DFT results

Hf3Ir2CuAl3 (P-62m); r2SCAN; absolute value of the nuclear quadrupole coupling constant of copper 20.8 MHz; frequency of the uppermost Cu NQR line 10.4 MHz; Al-site V_zz 1.66 ×10²¹ V/m²; EFG asymmetry parameter η at the Al site 0.92; absolute value of the nuclear quadrupole coupling constant of aluminum 5.87 MHz; frequency of the uppermost Al NQR line 1.57 MHz
Sr3Rh3Cu8 (Immm); r2SCAN; width of the hyperbolic region 0.00 eV; interband ε_2 averaged over 800–2500 nm 33
NaHf2VF11 (C2/m); r2SCAN+U; atomic volume 14.3 Å3/atom; vs experiment: volume = 14.25 Å³/atom (diffraction)
Tl2PuI2Br4 (Immm); r2SCAN+rVV10 shifted to the HSE06 gap; a-axis refractive index at 589 nm 2.25; n (E ∥ b, λ = 589 nm) 2.33; n_c(589 nm) 2.50
YCr2Fe10 (Immm); r2SCAN; magnetic moment on the yttrium atom -0.35 μB
K2CeTbTe4 (P2/m); r2SCAN+rVV10 shifted to the HSE06 gap; refractive index at 589 nm normal to the ab plane 2.39; n (E ∥ b, λ = 589 nm) 2.61; a-axis refractive index at 589 nm 2.62
K3GdTe2O9 (P63/mmc); r2SCAN; ΔH_f -1.94 eV per atom
Ba2RhCu (R3m); r2SCAN+rVV10; B_0 22 GPa
Li5MgAu6 (P2/m); r2SCAN; intensity reflection coefficient at 450 nm 79 %; intensity reflection coefficient at 550 nm 83 %; intensity reflection coefficient at 633 nm 80 %; intensity reflection coefficient at 650 nm 80 %
CoIn2Se4 (I-42m); r2SCAN+rVV10; B_0 38 GPa
Nb5AlSb2 (I4/mcm); r2SCAN; occupation n_4d per Nb atom 4.4; barycentre of the filled part of the Nb 4d band referenced to the Fermi energy -2.29 eV; occupation n_3p per Al atom 2.3; barycentre of the filled part of the Al 3p band referenced to the Fermi energy -3.09 eV; occupation n_5s per Sb atom 1.4; barycentre of the filled part of the Sb 5s band referenced to the Fermi energy -10.84 eV
Mn5Co8Ga3 (R-3m); r2SCAN (remark: metallic, and in good metals electrons carry most of the heat); B/G 1.68; longitudinal elastic wave velocity (v_l) 6.07 km s⁻¹; transverse acoustic velocity 3.50 km s⁻¹; Debye velocity 3.88 km s⁻¹; T_Debye 509 K; amorphous limit of the lattice thermal conductivity 1.4 W/(m·K)
Ti3RuTe6 (R-3); r2SCAN; d ln μ/d ln V of the magnetic moment μ 4.41; B 53.9 GPa
SrIr2Zn2 (I4/mmm); r2SCAN; ΔH_f -0.32 eV per atom
MgRuSbO6 (P42nm); r2SCAN; absolute value of the spin moment μ_S at the Ru site (SOC included) 1.55 μB
Ca3Ir2Cu2Si4 (Immm); r2SCAN; shortest Cu–Si bond length 2.35 Å; shortest Ir–Si bond length 2.40 Å; shortest Ca–Si bond length 3.08 Å; shortest Ca–Cu bond length 3.10 Å
Cs2MoS4 (Pnma); r2SCAN+rVV10; occupation n_5p per Cs atom 6.0; mean energy of the filled cesium 5p states measured from the valence band edge -7.16 eV; occupation n_4d per Mo atom 4.9; occupation n_3p per S atom 4.6; mean energy of the filled sulfur 3p states measured from the valence band edge -1.56 eV
C6HN2OS4 (Fdd2); r2SCAN+rVV10; 2p-projected local density of states at the Fermi level per eV per carbon atom 0.19; 1s-projected local density of states at the Fermi level per eV per hydrogen atom 0.002; 2p-projected local density of states at the Fermi level per eV per oxygen atom 0.27; 2p-projected local density of states at the Fermi level per eV per nitrogen atom 0.46; 3p-projected local density of states at the Fermi level per eV per sulfur atom 0.41
SrAlF6 (R-3m); r2SCAN; optical absorption per unit volume of a small spherical particle in water between 400 and 700 nm 3.3 μm²/μm³; optical absorption per unit volume of a small spherical particle in water between 700 and 1350 nm 20 μm²/μm³
Ti3ICl7 (Cm); HSE06; calculated band gap E_g 1.17 eV
C15H9BrClN2O3Re (P-1); r2SCAN+rVV10 shifted to the HSE06 gap; calculated E_onset − E_g 0.05 eV; photon energy hν at the 10 per micron onset of direct absorption 2.79 eV; direct contribution to the absorption coefficient at 589 nm 0.00 per μm; ideal solar cell efficiency for a 0.5 μm thick absorber with direct absorption only 9.2 %
Ba4SnTeI2 (P2/m); r2SCAN+rVV10; density of states at the Fermi level with spin-orbit coupling 0.13 per eV per atom
Sr2CaTe3 (P-3m1); r2SCAN+rVV10; hydrostatic pressure coefficient of the energy gap -68.2 meV/GPa; calculated bandgap volume deformation potential α_V 2.61 eV; calculated V(∂E_g^dir/∂V) 1.71 eV; B 38.2 GPa
NaMnCrCl6 (P-31c); r2SCAN+U; Curie point T_c 4.3 K; mean-field ordering temperature 12 K; θ_CW 10 K; energy span of the magnon dispersion 3.2 meV
Ra6EuCl2F12 (P-6); r2SCAN; occupation n_2p per F atom 5.6; mean energy of the filled fluorine 2p states measured from the valence band edge -6.74 eV
C24H26Cl14N4Si (C2/m); r2SCAN+rVV10; electron band mass 17.00 mₑ
Zr5Ti5Sn6 (Amm2); r2SCAN; density of states at the Fermi level 0.60 per eV per atom
Sr2RhF8 (C2/m); r2SCAN; average Bader charge of Sr 1.74 e; average Bader charge of Rh 2.05 e; average Bader charge of F -0.69 e
CoRuRh6 (P4/mmm), 99Ru Mössbauer spectrum; r2SCAN; chemical isomer shift of Ru relative to ruthenium metal -0.05 mm/s; Ru quadrupole interaction eQV_zz 0.04 mm/s; Ru-site V_zz 0.55 ×10²¹ V/m²; EFG asymmetry parameter η at the Ru site 0.00
Mg2Pt2Al (Immm); r2SCAN; L* value 76; colour parameter a* 4; b* value 2; C*_ab 4
NaMgAlCl6 (P-31c); r2SCAN; ΔH_f -1.99 eV per atom
UNpO4 (R-3m); HSE06; calculated band gap E_g 1.89 eV